Simulation summary

intermetallic Pt$_5$Ni$_7$ [C222, orthorhombic] / PBEsol / enthalpy of formation -0.04 eV atom⁻¹
potassium sodium phosphide (K$_2$NaP) [P6$_3$/mmc, hexagonal] / r²SCAN / single-crystal elastic constant C13 9.59 GPa / single-crystal elastic constant C33 34.03 GPa / single-crystal elastic constant C44 10.85 GPa / Poisson's ratio from the Hill-averaged bulk and shear moduli 0.236 / speed of sound (longitudinal, polycrystalline) 4.490 km/s / aggregate shear-wave velocity V$_S$ 2.639 km/s
chalcopyrite-type ZnGeP$_2$ / GAM / directionally averaged hole effective mass (harmonic mean) 0.265 m0; vs experimental value: hole mass 0.5 m_e (260 to 430 K, transport)
VNi7 [Fm-3m], +1% biaxial strain in the (001) plane / PET-OMat-S (machine-learned potential) / E$_{strain}$ 1.553 meV per atom / avg. in-plane stress (+ = tension) 2.236 GPa
intermetallic Pt$_3$Cu$_2$Al [Cmmm, orthorhombic] / EAM (force field) (remark: doubtful: it relaxed to a cell whose proportions differ from the given one's by over 8%) / Hill shear modulus 54.44 GPa / Young's modulus (Voigt–Reuss–Hill average) 149.3 GPa / Poisson's ratio from the Hill-averaged bulk and shear moduli 0.371 / speed of sound (longitudinal, polycrystalline) 4.194 km/s / aggregate shear-wave velocity V$_S$ 1.900 km/s / Debye temperature from elastic wave velocities 267.4 K
PbGe$_4$O$_9$ [C2, monoclinic], +2.4% uniaxial deformation along [100] / PBEsol / computed electronic band gap 3.62 eV
beryllium zinc cadmium sulfide (Be$_2$ZnCd$_5$S$_8$) [C2, monoclinic] / HSE06 / cell volume per atom 21.4 A^3/atom
intermetallic Ti$_8$W [I4/mmm, tetragonal] / PBEsol / cell volume per atom 16.4 A^3/atom
intermetallic Ca$_2$MgNi$_4$Ga$_3$ [P$\bar{4}$m2, tetragonal] / SevenNet-0 (machine-learned potential) / bulk modulus B 76 GPa
BaAgAl2 [R-3m] / r²SCAN+SOC / computed electronic band gap 0.00 eV
intermetallic NiAgGa$_4$ [P4/mmm, tetragonal], -3% uniaxial deformation along [001] / LDA / DOS within ~0.2 eV of E$_F$ 0.342 states/eV per atom
intermetallic Pt$_2$PdCo$_3$ [P3m1, trigonal] / PBEsol / DOS within ~0.2 eV of E$_F$ 0.964 states/eV per atom / electron spin polarization in an energy window around E$_F$ -60.00 % / Hill shear modulus 107.4 GPa / Young's modulus (Voigt–Reuss–Hill average) 280.8 GPa / single-crystal elastic constant C11 432.9 GPa / single-crystal elastic constant C12 167.8 GPa
Hf3FeRh2 [P4/mmm] / PBEsol (remark: doubtful) / net magnetic moment μ 0.06 μB/atom
tungsten molybdenum silicide (W$_3$MoSi$_8$) [Cmmm, orthorhombic] / PBEsol / DOS within ~0.4 eV of E$_F$ 0.131 states/eV per atom
HgSrGeSe$_4$ [Ama2, orthorhombic], at p = 2 GPa / HSE06 / computed electronic band gap 1.96 eV; vs experimental value: HgSrGeSe4 (Ama2) at ambient pressure: band gap 2.42 eV (powder)
potassium manganese sulfide (KMn$_2$S$_2$) [I4/mmm, tetragonal] / LDA (remark: doubtful: it includes the strain energy of another functional's geometry) / enthalpy of formation -0.78 eV atom⁻¹
intermetallic MgPb$_2$ [Pnma, orthorhombic] / PET-OMat-S (machine-learned potential) / enthalpy of formation -0.03 eV atom⁻¹
intermetallic V$_4$RhPt [F$\bar{4}$3m, cubic], under biaxial strain of +2.4% in the (001) plane / PET-OMAD-S (machine-learned potential) / cell volume per atom 13.4 A^3/atom
Zn$_2$Cd$_2$SeTe$_3$ [P3m1, trigonal] / MACE-MPA-0 (machine-learned potential) / bulk modulus B 40 GPa
RhAuCd2In2 [P4/mmm] / HSE12s / DOS within ~0.4 eV of E$_F$ 0.398 states/eV per atom
LaAsO$_3$ [R3m, rhombohedral], lattice parameters set to LuAsO$_3$ values / HSE06 / computed electronic band gap 5.04 eV
Hg$_3$Cd$_3$S$_2$Se$_4$ [P3m1, trigonal] / PBEsol / cell volume per atom 27.5 A^3/atom
Ta2Sn2S7Se [P3m1], at 1 GPa / HSE06+D3(BJ) / cell volume per atom 19.7 A^3/atom
intermetallic Pd$_8$Sn$_3$ [C2/m, monoclinic] / HSE06 / DOS within ~0.4 eV of E$_F$ 0.302 states/eV per atom
strontium tantalum zirconium oxide (Sr$_2$TaZrO$_6$) [R$\bar{3}$, rhombohedral], lattice parameters set to Ca$_2$TaZrO$_6$ values / HSE06 / computed electronic band gap 0.00 eV
WPd12 [Im-3] / HSE06 / computed electronic band gap 0.00 eV
Mg$_7$PbS$_6$Se$_2$ [P3m1, trigonal] / SevenNet-l3i5 (machine-learned potential) / enthalpy of formation -1.23 eV atom⁻¹
intermetallic HfMnPt$_2$ [P4/mmm, tetragonal] / WC / DOS within ~0.2 eV of E$_F$ 0.545 states/eV per atom / mean carrier speed at the Fermi energy 3.911 10⁵ m/s / electron spin polarization in an energy window around E$_F$ -83.25 % / highest spin moment of any atom 2.844 μB / magnetocrystalline anisotropy energy (MAE, easy axis positive) 0.448 meV per atom / K$_{MCA}$ (> 0 for an easy axis) 4.647 MJ/m³
L12 Ni$_3$Si, under biaxial strain of -2% in the (110) plane / AM05 / cell volume per atom 10.1 A^3/atom
C$_{10}$H$_{20}$N$_6$NiO$_8$S$_2$ [P$\bar{1}$, triclinic], at p = 0.5 GPa / rVV10 / cell parameter a 6.362 Å / b 8.239 Å / c-axis lattice parameter 8.889 Å / calculated density 1.887 g cm⁻³ / average nearest-neighbor distance 1.166 Å / minimum first-shell coordination distance d$_{min}$ of S 1.734 Å; vs experimental value: C10H20N6NiO8S2 (P-1): a = 6.389, b = 8.488, c = 8.948 Å (293 K, X-ray diffraction, on the paper's own axes)
GeO2 [P6322] / PBEsol / cell volume per atom 17.6 A^3/atom; vs experimental value: GeO2 (P42/mnm): volume 9.22 Å³/atom (diffraction)
Cu2CdSnS2Se2 [P1], P1 order with 50% unlike pairs / r²SCAN / calculated density 5.277 g cm⁻³ / average nearest-neighbor distance 2.387 Å / cell parameter a 6.972 Å / b 6.978 Å / c-axis lattice parameter 7.980 Å